Task: estimate the PET-OMat-S (machine-learned potential) result for In12 Mn1 (space group Im-3, No. 204).
Answer: atomic volume 26.1 Å^3/atom

Q: What does MS1 give for In1 Mg2 Mo1 O6 (space group R3, No. 146) (biaxially strained by -1% in the (0001) plane)?
A: The atomic volume is 11.1 Å^3/atom.

Q: What does PBEsol give for CaCdPH (space group P63mc)?
A: The atomic volume is 18.4 Å^3/atom.

Q: What does PBEsol give for Bi2 Ti6 Zn1 (space group P-62m, No. 189)?
A: The atomic volume is 18.3 Å^3/atom.

Task: estimate the LDA result for fluorite-type SnO2 (space group Fm-3m).
Answer: atomic volume 11.0 Å^3/atom
In the lab, SnO2 (P42/mnm) shows a volume of 11.92 Å³/atom (diffraction).

Task: estimate the PBEsol result for TiMoN2 (space group Pmm2).
Answer: atomic volume 9.6 Å^3/atom

Q: What does r²SCAN give for Pd2AgAuZn (space group Cmcm)?
A: The atomic volume is 15.5 Å^3/atom.

Q: What does SevenNet-0 (machine-learned potential) give for Cu3 In2 Pd3 Sb1 Sn1 (space group Pm, No. 6) (biaxially strained by +0.5% in the (001) plane)?
A: The atomic volume is 18.4 Å^3/atom.

Task: estimate the SevenNet-0 (machine-learned potential) result for As2 Ca2 Sr1 (space group P-3m1, No. 164).
Answer: atomic volume 30.9 Å^3/atom

Q: What does PBEsol give for Al3 In2 Sb7 Ti2 (space group R3m, No. 160)?
A: The atomic volume is 29.0 Å^3/atom.

Q: What does PBEsol give for Ga1 Ge3 Mn4 (space group R3, No. 146) (biaxially strained by +2.4% in the (10-10) plane)?
A: The atomic volume is 13.2 Å^3/atom.

Q: What does r²SCAN+rVV10 give for C3S8 (space group P-1) (at 1.5 GPa)?
A: The atomic volume is 18.7 Å^3/atom.
In experiments on C3S8 (P-1) at ambient pressure, the volume is 20.98 Å³/atom (diffraction).